## 4H-SiC (P63mc), -2.4% uniaxial strain along [0001], other dimensions held
GFN1-xTB (tight binding) results
remark: without LO-TO splitting
maximum zone-center phonon frequency (no LO-TO splitting): 800 cm⁻¹
experiment: unstrained SiC (3-layer polytype, F-43m): highest zone-centre phonon 795 cm⁻¹ (Raman)

## SnZnO2 (P4mm)
r²SCAN+rVV10 results
electron effective mass m*: 0.52 m_0

## MnRuO3 (R3c), +2% biaxial strain in the (0001) plane
PW91 results
net magnetic moment μ: 0.60 μB/atom

## Sn4CuAu3 (P-3m1)
AM05 results
average volume per atom: 21.7 Å3/atom